Calculated properties

1. Mo4ZrHf (F-43m): MACE-MPA-0 (machine-learned potential) average volume per atom 18.1 Å3/atom
2. titanium monosilicide (TiSi) (Cmmm), ε_biax = +1.5% in the (001) plane: r2SCAN meta-GGA density of electronic states g(E) within roughly 0.2 eV on either side of the Fermi level 0.557 states/eV per atom, avg. in-plane stress (+ = tension) 2.925 GPa
3. InAg (Pm): r2SCAN meta-GGA average volume per atom 21.0 Å3/atom
4. In6Au4Rb (P-6m2): SCAN density of electronic states g(E) within roughly 0.4 eV on either side of the Fermi level 0.311 states/eV per atom
5. ZnMg3O4 (C2/m): DFT (PBEsol) formation energy -2.47 eV per atom
6. Y3CF5 (P-62m), 6 GPa: RPBE theoretical VBM–CBM gap 1.01 eV
7. ZnMgTe2 (P3m1): HSE06 hybrid DFT theoretical VBM–CBM gap 2.25 eV
8. SnHfO4 (P2_1/m), P21/m ordered phase, 60% dissimilar pairs: DFT-LDA formation energy -2.94 eV per atom
9. Mg2SeTe (R3m): SevenNet-l3i5 (machine-learned potential) (remark: without LO-TO splitting) highest optical phonon frequency at Γ 277 cm^-1
10. hcp aluminium (P6_3/mmc): AM05 average volume per atom 16.2 Å3/atom; vs expt.: Al (Fm-3m): volume 16.60 Å³/atom (diffraction)
11. iridium(IV) selenide (IrSe2) (P4_2/mnm): DFT (PBE) ρ0 × λ (∥ c) 12.56 10⁻¹⁶ Ω m²
12. Ga3P2Sb (Imm2): GW (G0W0@PBE) theoretical Eg^dir 1.167 eV; vs expt.: Ga3P2Sb (alloy, F-43m): band gap 1.7 eV (film, spectroscopic ellipsometry)